DFT results

## PbMg4GeV2O12 (I-42d)
DFT (r2SCAN) results
cell volume per atom: 11.8 Å3/atom

## In3Ga3TeSe5Cl6 (P1)
hybrid DFT (HSE06) results
cell volume per atom: 31.8 Å3/atom

## NH4LiZnBr4 (Pna21)
DFT (r2SCAN) results
cell volume per atom: 21.6 Å3/atom

## ScSi3Te6 (R3)
r²SCAN+D4 results
cell volume per atom: 29.9 Å3/atom

## orthorhombic SnS (stannous sulfide) (Ama2)
HSE06+D3 results
cell volume per atom: 22.7 Å3/atom
observed: SnS (Pnma): volume = 24.31 Å³/atom (diffraction)

## monoclinic Ga3O4 (P2/m)
DFT (r2SCAN) results
cell volume per atom: 12.5 Å3/atom

## monoclinic ZrSn3O8 (P2/c)
DFT (r2SCAN) results
cell volume per atom: 12.0 Å3/atom

## ZnZrN2 (Pna21)
DFT (r2SCAN) results
cell volume per atom: 13.6 Å3/atom

## rhombohedral Li3PbSb3Te7 (R3)
DFT (r2SCAN) results
cell volume per atom: 30.0 Å3/atom

## orthorhombic Ca3MgPd3 (Cmcm)
DFT (PBEsol) results
cell volume per atom: 22.4 Å3/atom

## Ce2O2Se (P-3m1)
DFT (r2SCAN) results
cell volume per atom: 19.9 Å3/atom

## orthorhombic YTiO3 (Pca21)
r²SCAN+U results
cell volume per atom: 12.6 Å3/atom
observed: YTiO3 (Pnma): volume = 11.55 Å³/atom (293 K, diffraction)